Computed values

Formula & Space group & Theory & Cell volume per atom [Å³ per atom] & experimental value \\
\hline
Os2P2Sr & I4/mmm, #139 & r2SCAN+rVV10 & 18.4 & - \\
C15 Rh2Sm & - & PBE & 18.4 & volume 17.61 Å³/atom (diffraction) \\